- hexagonal TiZn3 [P6_3/mmc, No. 194]: r2SCAN V/N 14.4 Å³/atom [experimental value: TiZn3 (Pm-3m): volume 15.20 Å³/atom (diffraction)]
- Y3SbBi2 [P-3m1]: HSE03+SOC V/N 30.7 Å³/atom
- tetragonal RhPt3 [I4/mmm, No. 139]: MACE-MPA-0 (machine-learned potential) V/N 15.3 Å³/atom
- Sr2Ca2Ru4SiGe3 [I4mm], +2.4% biaxial strain in the (001) plane: PBEsol V/N 21.7 Å³/atom
- orthorhombic Ti2AgAl3 [Cmmm, No. 65], -0.75% equibiaxial strain in (010): PBEsol V/N 15.6 Å³/atom
- tetragonal ordered HgS0.5Te0.5 [P-4m2, No. 115], +3% equibiaxial strain in (001): HSE06 V/N 31.0 Å³/atom
- orthorhombic HfTi2N2 [Immm, No. 71], under an applied pressure of 7.5 GPa: PET-OMat-S (machine-learned potential) V/N 12.0 Å³/atom
- orthorhombic CsRbSbF5 [Amm2, No. 38], -0.8% equibiaxial strain in (100): PBEsol V/N 20.2 Å³/atom